{"compound": "C1 Hf1 N4 Zr4", "space_group": "R3m, No. 160", "method": "MACE-MPA-0 (machine-learned potential)", "remark": "without LO-TO splitting", "top zone-centre optical mode [cm-1]": 528}
{"compound": "nickel cobaltite (NiCo2O4)", "space_group": "Imma, No. 74", "method": "r²SCAN", "net spin moment [μB/atom]": 0.57, "lab value": "NiCo2O4 (spinel, Fd-3m): saturation moment per atom 0.214 μB"}
{"compound": "Ge1 N4 Si2", "space_group": "P2_1/m, No. 11", "method": "mBJ", "calculated Eg (direct) [eV]": 5.109}
{"compound": "Lu1 O8 Ta2 Y1", "space_group": "C2, No. 5", "method": "SevenNet-l3i5 (machine-learned potential)", "arithmetic mean of the Voigt and Reuss shear moduli [GPa]": 68.41, "VRH Young's modulus [GPa]": 178.4, "isotropic Poisson ratio (VRH)": 0.304, "longitudinal sound speed in the polycrystalline material [km/s]": 5.353, "polycrystalline shear wave velocity [km/s]": 2.843, "θD from the mean sound velocity [K]": 409.5}
{"compound": "VTa2NbN4", "space_group": "P3m1", "system": "at 4.5 GPa", "method": "r²SCAN", "electronic DOS in a window of about ±0.2 eV centered on the Fermi energy [states/eV per atom]": 0.306}
{"compound": "Al2 Ca1 O6 Zr1", "space_group": "R32, No. 155", "method": "LDA", "hole effective mass mh* harmonically averaged over directions [m₀]": 0.979}
{"compound": "Ba1 Bi1 Br1 O2", "space_group": "I4mm, No. 107", "system": "+2% [110] uniaxial strain", "method": "PET-OMAD-S (machine-learned potential)", "mean atomic volume [Å3/atom]": 22.3}
{"compound": "Pb2 S1 Te1", "space_group": "P4/mmm, No. 123", "method": "r²SCAN", "mean atomic volume [Å3/atom]": 31.1}
{"compound": "titanium disulfide (TiS2)", "space_group": "P-3m1, No. 164", "method": "LDA", "bulk modulus B [GPa]": 52, "lab value": "bulk modulus 45.9 GPa"}
{"compound": "Hf1 N2 Ti1", "space_group": "C2/m, No. 12", "system": "ordered R-3m structure", "method": "r²SCAN", "mean atomic volume [Å3/atom]": 10.6}
{"compound": "Au1 Cu1 Sn2", "space_group": "R-3, No. 148", "method": "PW91", "calculated Eg [eV]": 0.00}
{"compound": "Mo2 N3 W1", "space_group": "P-6m2, No. 187", "system": "-3% [0001] uniaxial strain", "method": "revTPSS", "electronic DOS in a window of about ±0.4 eV centered on the Fermi energy [states/eV per atom]": 0.426}
{"compound": "GST124 (GeSb2Te4)", "system": "isolated sheet", "method": "GGA-PBEsol", "remark": "doubtful", "electron affinity χ [eV]": 4.18}
{"compound": "Mg7 Ti1", "space_group": "P-6m2, No. 187", "system": "+1.5% biaxial (0001) strain at constant perpendicular cell length", "method": "GGA-PBE", "calculated Eg [eV]": 0.00}
{"compound": "Ba1 Se6 Sn2 Sr1", "space_group": "Imm2, No. 44", "method": "AM05", "calculated Eg [eV]": 0.00}
{"compound": "cobalt(III) phosphate (CoPO4)", "space_group": "P3_121, No. 152", "method": "HSE03", "net spin moment [μB/atom]": 0.67}
{"compound": "Hf1 O8 Ti1 Zr2", "space_group": "P-42m, No. 111", "system": "under 7.5 GPa", "method": "GGA-PBEsol", "volume strain εV [%]": -3.000}
{"compound": "Al4 B1 N6 Y1", "space_group": "P3m1, No. 156", "system": "under 6 GPa", "method": "GGA-PBE", "volume strain εV [%]": -3.198}
{"compound": "Au1 Ir1 Ni2", "space_group": "Pmmm, No. 47", "method": "GGA-PBE", "remark": "doubtful", "net spin moment [μB/atom]": 0.23}
{"compound": "rock-salt aluminum nitride", "system": "(111) in-plane biaxial strain of +1.6%", "method": "GW (G0W0@PBE)", "calculated Eg (direct) [eV]": 6.644, "lab value": "AlN (F-43m): smallest direct gap 5.93 eV (film, spectroscopic ellipsometry)"}
{"compound": "K1 La1 Sn2 Te6", "space_group": "P4/mmm, No. 123", "method": "PET-OMAD-S (machine-learned potential)", "remark": "without LO-TO splitting", "top zone-centre optical mode [cm-1]": 141}
{"compound": "Cd4 S2 Se1 Te1", "space_group": "Pm, No. 6", "method": "revTPSS", "electronic DOS in a window of about ±0.2 eV centered on the Fermi energy [states/eV per atom]": 0.102}
{"compound": "SnHgSeTe", "space_group": "R3m", "method": "LDA", "electronic DOS in a window of about ±0.2 eV centered on the Fermi energy [states/eV per atom]": 0.340, "Fermi-surface average of vF [10⁵ m/s]": 7.484}
{"compound": "LiCSe2", "space_group": "P21/c", "method": "LAK", "remark": "doubtful: it includes the strain energy of another functional's geometry", "ΔEf [eV per atom]": -0.16}